Computed values

As measured, Li2MnO3 (C2/m) has an ordered moment of 2.296 μB (single crystal, for Mn, 10 K, single-crystal neutron diffraction). r2SCAN+U+rVV10 predicts that layered Li<sub>2</sub>MnO<sub>3</sub> (C2/m, no. 12) has a largest atomic magnetic moment of 2.60 μB, a saturation magnetic polarisation J<sub>s</sub> of 0.00 T and an energetic preference for ferromagnetism over the lowest-lying alternative ordering of -1 meV per magnetic atom. DFT-r2SCAN gives FeCr<sub>3</sub>O<sub>6</sub> (R3, no. 146) a largest atomic magnetic moment of 3.76 μB, a saturation magnetic polarisation J<sub>s</sub> of 0.48 T and an energetic preference for ferromagnetism over the lowest-lying alternative ordering of -129 meV per magnetic atom. DFT-r2SCAN predicts that HfMnAs (Pnma, no. 62) has a largest atomic magnetic moment of 2.92 μB, a saturation magnetic polarisation J<sub>s</sub> of 0.00 T, a magnitude of the spin polarisation of the Fermi-level density of states of 0.0 % and an energetic preference for ferromagnetism over the lowest-lying alternative ordering of -14.6 meV per magnetic atom. DFT-r2SCAN predicts that CrAsO<sub>4</sub> (chromic arsenate) (Cmcm, no. 63) has a largest atomic magnetic moment of 2.38 μB, a saturation magnetic polarisation J<sub>s</sub> of 0.00 T and an energetic preference for ferromagnetism over the lowest-lying alternative ordering of -12 meV per magnetic atom. DFT-r2SCAN predicts that K<sub>2</sub>CuPd<sub>2</sub>O<sub>4</sub> (Cm, no. 8) has a largest atomic magnetic moment of 0.56 μB, a saturation magnetic polarisation J<sub>s</sub> of 0.00 T and an energetic preference for ferromagnetism over the lowest-lying alternative ordering of -3 meV per magnetic atom. DFT-r2SCAN gives Mg<sub>2</sub>TcO<sub>4</sub> (C2/c, no. 15) a largest atomic magnetic moment of 1.65 μB, a saturation magnetic polarisation J<sub>s</sub> of 0.00 T and an energetic preference for ferromagnetism over the lowest-lying alternative ordering of -75 meV per magnetic atom. r2SCAN+U gives Mn<sub>2</sub>VO<sub>5</sub> (Cc, no. 9) a largest atomic magnetic moment of 3.38 μB, a saturation magnetic polarisation J<sub>s</sub> of 1.27 T and an energetic preference for ferromagnetism over the lowest-lying alternative ordering of 26 meV per magnetic atom. DFT-r2SCAN predicts that GdAg<sub>4</sub>Zn (F-43m, no. 216) has a largest atomic magnetic moment of 7.16 μB, a saturation magnetic polarisation J<sub>s</sub> of 0.00 T, a magnitude of the spin polarisation of the Fermi-level density of states of 0.0 % and an energetic preference for ferromagnetism over the lowest-lying alternative ordering of -19 meV per magnetic atom. DFT-r2SCAN gives Eu<sub>3</sub>Cu<sub>2</sub>Zn<sub>2</sub>P<sub>4</sub> (P-3m1, no. 164) a largest atomic magnetic moment of 6.80 μB, a saturation magnetic polarisation J<sub>s</sub> of 1.14 T, a magnitude of the spin polarisation of the Fermi-level density of states of 100 % and an energetic preference for ferromagnetism over the lowest-lying alternative ordering of 2 meV per magnetic atom. r2SCAN+U predicts that paramontroseite VO2 (Pnma) has a largest atomic magnetic moment of 0.80 μB, a saturation magnetic polarisation J<sub>s</sub> of 0.36 T and an energetic preference for ferromagnetism over the lowest-lying alternative ordering of 8 meV per magnetic atom. r2SCAN+U predicts that Fe<sub>3</sub>OsO<sub>8</sub> (Cmmm, no. 65) has a largest atomic magnetic moment of 3.88 μB, a saturation magnetic polarisation J<sub>s</sub> of 0.00 T and an energetic preference for ferromagnetism over the lowest-lying alternative ordering of -109.1 meV per magnetic atom. r2SCAN+U gives CuMn<sub>2</sub>F<sub>6</sub> (C2/m, no. 12) a largest atomic magnetic moment of 4.18 μB, a saturation magnetic polarisation J<sub>s</sub> of 0.96 T and an energetic preference for ferromagnetism over the lowest-lying alternative ordering of -65 meV per magnetic atom. DFT-r2SCAN gives SrU2O6 (Immm) (remark: the magnetic order is undecided) a largest atomic magnetic moment of 0.91 μB, a saturation magnetic polarisation J<sub>s</sub> of 0.00 T and an energetic preference for ferromagnetism over the lowest-lying alternative ordering of -1 meV per magnetic atom. DFT-r2SCAN gives NbMnB (Cmcm, no. 63) a largest atomic magnetic moment of 3.39 μB, a saturation magnetic polarisation J<sub>s</sub> of 0.00 T, a magnitude of the spin polarisation of the Fermi-level density of states of 0.0 % and an energetic preference for ferromagnetism over the lowest-lying alternative ordering of -55 meV per magnetic atom. r2SCAN+U predicts that Li<sub>9</sub>Fe<sub>5</sub>O<sub>14</sub> (P-1, no. 2) has a largest atomic magnetic moment of 3.80 μB, a saturation magnetic polarisation J<sub>s</sub> of 0.00 T and an energetic preference for ferromagnetism over the lowest-lying alternative ordering of -32 meV per magnetic atom. In the lab, Mn4Ta2O9 (P-3c1) shows an ordered moment of 4.8 μB (trigonal corundum-derived, for Mn, 1 K, powder neutron diffraction). DFT-r2SCAN predicts that Mn<sub>4</sub>Ta<sub>2</sub>O<sub>9</sub> (P-3c1, no. 165) has a largest atomic magnetic moment of 4.14 μB, a saturation magnetic polarisation J<sub>s</sub> of 0.00 T and an energetic preference for ferromagnetism over the lowest-lying alternative ordering of -66 meV per magnetic atom. DFT-r2SCAN predicts that K<sub>2</sub>CuF<sub>5</sub> (P4/mmm, no. 123) has a largest atomic magnetic moment of 1.14 μB, a saturation magnetic polarisation J<sub>s</sub> of 0.00 T and an energetic preference for ferromagnetism over the lowest-lying alternative ordering of -185 meV per magnetic atom. DFT-r2SCAN predicts that Li<sub>7</sub>Al<sub>12</sub> (F-43m, no. 216) has a largest atomic magnetic moment of 0.08 μB, a saturation magnetic polarisation J<sub>s</sub> of 0.02 T, a magnitude of the spin polarisation of the Fermi-level density of states of 3 % and an energetic preference for ferromagnetism over the lowest-lying alternative ordering of 40.6 meV per magnetic atom. DFT-r2SCAN gives LaMn<sub>2</sub>SiC (Cmcm, no. 63) a largest atomic magnetic moment of 2.59 μB, a saturation magnetic polarisation J<sub>s</sub> of 0.00 T, a magnitude of the spin polarisation of the Fermi-level density of states of 0.0 % and an energetic preference for ferromagnetism over the lowest-lying alternative ordering of -111 meV per magnetic atom. r2SCAN+U predicts that KCr<sub>2</sub>F<sub>6</sub> (P-1, no. 2) has a largest atomic magnetic moment of 3.12 μB, a saturation magnetic polarisation J<sub>s</sub> of 0.00 T and an energetic preference for ferromagnetism over the lowest-lying alternative ordering of -2 meV per magnetic atom. DFT-r2SCAN gives Y<sub>2</sub>AuBi (I4/mmm, no. 139) a largest atomic magnetic moment of 0.33 μB, a saturation magnetic polarisation J<sub>s</sub> of 0.14 T, a magnitude of the spin polarisation of the Fermi-level density of states of 31 % and an energetic preference for ferromagnetism over the lowest-lying alternative ordering of 8 meV per magnetic atom. PBE+U gives Cd<sub>2</sub>Mn<sub>3</sub>O<sub>8</sub> (C2/m, no. 12) a largest atomic magnetic moment of 2.83 μB, a saturation magnetic polarisation J<sub>s</sub> of 0.68 T and an energetic preference for ferromagnetism over the lowest-lying alternative ordering of 1 meV per magnetic atom. In the lab, VBO3 (R-3c) shows a saturation moment per atom of 0.362 μB (single crystal, static magnetisation). DFT-PBE predicts that calcite-type VBO3 (R-3c) has a largest atomic magnetic moment of 1.59 μB, a saturation magnetic polarisation J<sub>s</sub> of 0.51 T, a magnitude of the spin polarisation of the Fermi-level density of states of 100 % and an energetic preference for ferromagnetism over the lowest-lying alternative ordering of 40 meV per magnetic atom. In the lab, UBi2 (P4/nmm) shows an ordered moment of 2.1 μB (for U). DFT-r2SCAN gives UBi<sub>2</sub> (uranium dibismuthide) (P4/nmm, no. 129) a largest atomic magnetic moment of 2.53 μB, a saturation magnetic polarisation J<sub>s</sub> of 0.00 T, a magnitude of the spin polarisation of the Fermi-level density of states of 0.0 % and an energetic preference for ferromagnetism over the lowest-lying alternative ordering of -42 meV per magnetic atom.